First-principles data

1. AuSn2In (P4/mmm): LDA density of states within about 0.2 eV of the Fermi energy 0.400 states/eV per atom
2. ScRuGa (Imma): r2SCAN density of states within about 0.2 eV of the Fermi energy 0.667 states/eV per atom, direction-averaged Drude plasma frequency 3.829 eV, direction-averaged ρλ 14.38 10⁻¹⁶ Ω m²
3. Ti5Al2 (C2/m): r2SCAN (remark: doubtful: the average over energy may be far from the value at the Fermi level itself, and can even change the other way) density of states within about 0.2 eV of the Fermi energy 0.931 states/eV per atom
4. WNi2Au (P4/mmm): PBEsol density of states within about 0.2 eV of the Fermi energy 0.602 states/eV per atom, average electron speed at the Fermi level 4.329 10⁵ m/s, G_Hill 81.68 GPa, Hill Young's modulus EH 219.2 GPa, single-crystal elastic constant C11 386.8 GPa, single-crystal elastic constant C12 147.6 GPa
5. TaNb2VN4 (P3m1): LDA density of states within about 0.2 eV of the Fermi energy 0.141 states/eV per atom
6. Zr6InAl (Pm-3): rSCAN density of states within about 0.2 eV of the Fermi energy 1.101 states/eV per atom
7. LaCoAl5 (P4/mmm), at 6 GPa: WC density of states within about 0.2 eV of the Fermi energy 0.267 states/eV per atom
8. MgGeN2 (P63/mmc), on the lattice of FeGeN2: LDA density of states within about 0.2 eV of the Fermi energy 0.624 states/eV per atom
9. MnAu2 (I4/mmm): OFR2 density of states within about 0.2 eV of the Fermi energy 0.298 states/eV per atom, spin polarization around the Fermi energy -0.41 %, highest spin magnetic moment among all atomic sites 3.924 Bohr magnetons; vs measured: ordered moment 3.5 μB (for Mn)
10. VRhSb (F-43m): SCAN density of states within about 0.2 eV of the Fermi energy 0.636 states/eV per atom, average electron speed at the Fermi level 2.216 10⁵ m/s, spin polarization around the Fermi energy 99.94 %, highest spin magnetic moment among all atomic sites 1.172 Bohr magnetons
11. Ga3AlN3Sb (P3m1): SG4 density of states within about 0.2 eV of the Fermi energy 0.175 states/eV per atom
12. CuIr3 (Cmmm), +2.4% uniaxial strain along [100]: r2SCAN density of states within about 0.2 eV of the Fermi energy 1.504 states/eV per atom, average electron speed at the Fermi level 3.160 10⁵ m/s, E(ε) − E(0) 7.581 meV atom⁻¹, applied uniaxial stress (σ > 0 for tension) 7.113 GPa
13. Mg2Zr2Zn (I4/mmm): N12 density of states within about 0.2 eV of the Fermi energy 0.665 states/eV per atom
14. Sc2AuIn (P4/mmm), at 2 GPa: TASK density of states within about 0.2 eV of the Fermi energy 0.559 states/eV per atom
15. HfNbSi2C4 (P3m1), -2.25% biaxial strain in the (0001) plane, other dimensions held: HSE06 density of states within about 0.2 eV of the Fermi energy 0.347 states/eV per atom, E(ε) − E(0) 18.23 meV atom⁻¹, average in-plane stress (tensile positive) -10.88 GPa
16. ZrIr2In (Pmmm): HSE06 density of states within about 0.2 eV of the Fermi energy 0.213 states/eV per atom, average electron speed at the Fermi level 8.651 10⁵ m/s